DFT results

PBE predicts that ordered Li₃SbSe₂.₅S₀.₅ (P1, No. 1) has a formation energy per atom of -0.9 eV per atom.

PBEsol predicts that the (100) surface of β-Ga2O3 (C2/m) (6.0 Å film) has an electron affinity (EA) of 4.9 eV. As measured, it has an electron affinity of 4 eV (single crystal, (100) face, photoemission spectroscopy).

PBEsol predicts that the (100) surface of TaNbO5 (Pmn21) (5.7 Å film) has a calculated direct gap E_g,dir of 2.445 eV.

PBE+D3(BJ) gives a 2D slab of ordered Mo₀.₅W₀.₅Se₂ (C2/m, No. 12) (1 monolayer) a cleaving energy of 0.6 J/m^2.